{"formula": "CaAuSb", "sg": "P6_3mc", "xc": "SevenNet-l3i5 (machine-learned potential)", "remark": "without LO-TO splitting", "highest optical phonon frequency at Γ [cm⁻¹]": 157}
{"formula": "Ti3MoSi2", "sg": "P4/mmm", "xc": "PBEsol", "formation energy [eV/atom]": -0.5}
{"formula": "CsKTa2O6", "sg": "Fm-3m", "xc": "PBE0", "theoretical energy gap [eV]": 4.1}
{"formula": "Ba3SrTa2O9", "sg": "P-3m1", "case": "+2.4% biaxial strain in the (10-10) plane", "xc": "r²SCAN", "remark": "without LO-TO splitting", "highest optical phonon frequency at Γ [cm⁻¹]": 820}
{"formula": "HgTlAs3O6", "sg": "R3", "xc": "MACE-MPA-0 (machine-learned potential)", "second-order elastic constant C11 [GPa]": 27.36, "second-order elastic constant C12 [GPa]": 24.33, "second-order elastic constant C13 [GPa]": 19.35, "second-order elastic constant C33 [GPa]": 55.80, "second-order elastic constant C44 [GPa]": 5.42}
{"formula": "TaNiCuSi2", "sg": "I-4m2", "xc": "HISS", "lowest optical phonon frequency at Γ (imaginary shown as negative) [cm⁻¹]": 149.7}
{"formula": "AlBNAs", "sg": "Pmm2", "case": "at the lattice parameters of AlBNP", "xc": "HSE06", "remark": "without LO-TO splitting", "highest optical phonon frequency at Γ [cm⁻¹]": 851}
{"formula": "W8NbMo", "sg": "P-1", "xc": "PBEsol", "V/N [A^3/atom]": 16}
{"formula": "Cs2AgAuTiS4", "sg": "C222", "xc": "PET-MAD-S 1.6 (machine-learned potential)", "formation energy [eV/atom]": -1.2}
{"formula": "MnCo3B2", "sg": "Fmm2", "xc": "r²SCAN", "mean density of states in a window of roughly ±0.4 eV centred on EF [states/eV per atom]": 0.553, "DOS spin polarization near EF [%]": -21.26, "maximum atom-resolved spin moment [μB]": 2.917}
{"formula": "BaPdO3", "sg": "C2/m", "xc": "r²SCAN", "theoretical energy gap [eV]": 1.8}
{"formula": "Mg6Ir2Cu", "sg": "P-3m1", "xc": "HSEsol", "mean density of states in a window of roughly ±0.2 eV centred on EF [states/eV per atom]": 0.356}
{"formula": "Sr2Ca2Mg2SbAsP2", "sg": "Cm", "xc": "PBEsol", "me* [m0]": 0.32}
{"formula": "Te4O4Se3S", "sg": "Cm", "xc": "LDA", "me* [m0]": 0.24}
{"formula": "Sr3SSe2", "sg": "P-3m1", "case": "+0.5% uniaxial deformation along [1-100]", "xc": "PET-MAD-S 1.6 (machine-learned potential)", "lowest optical phonon frequency at Γ (imaginary shown as negative) [cm⁻¹]": 78.27}
{"formula": "CdSiN2", "sg": "I-42d", "case": "(001)-plane biaxial strain: -2.25%", "xc": "PBE0", "theoretical direct gap Eg,dir [eV]": 4.451}
{"formula": "akimotoite (MgSiO3)", "case": "+0.75% uniaxial deformation along [1-100]", "xc": "r²SCAN", "remark": "without LO-TO splitting", "highest optical phonon frequency at Γ [cm⁻¹]": 797, "expt.": "unstrained MgSiO3 (R-3): highest zone-centre phonon = 802 cm⁻¹ (powder, 293 K, Raman spectroscopy)"}
{"formula": "MgVO3", "sg": "Cmcm", "xc": "revTPSS", "maximum atom-resolved spin moment [μB]": 0.975}
{"formula": "ZnIrF6", "sg": "R-3", "xc": "r2SCAN+rVV10", "V/N [A^3/atom]": 12}
{"formula": "NbCo2", "sg": "Immm", "xc": "SOGGA", "theoretical energy gap [eV]": 0.0, "expt.": "NbCo2 (MgCu2 type, Fd-3m): band gap = 0 eV (a metal, no gap)"}
{"formula": "MgCdSn2P2As2", "sg": "P1", "case": "+3% uniaxial deformation along [100]", "xc": "r²SCAN", "lowest optical phonon frequency at Γ (imaginary shown as negative) [cm⁻¹]": 62.02}
{"formula": "HfW3S6Te2", "sg": "P3m1", "xc": "vdW-DF3-opt2", "mean density of states in a window of roughly ±0.4 eV centred on EF [states/eV per atom]": 0.182}
{"formula": "WPtRu", "sg": "P4/nmm", "case": "at the lattice parameters of WPtCu", "xc": "WC", "mean density of states in a window of roughly ±0.2 eV centred on EF [states/eV per atom]": 0.797}
{"formula": "HfIrPtNi", "sg": "Pmmm", "xc": "HSE06", "remark": "doubtful: the cells may be in different spin or electronic states, so their differences needn't come from the stated change", "mean density of states in a window of roughly ±0.2 eV centred on EF [states/eV per atom]": 0.188, "isotropic shear modulus μ (Hill approximation) [GPa]": 115.6, "polycrystalline Young's modulus (Hill) [GPa]": 295.4}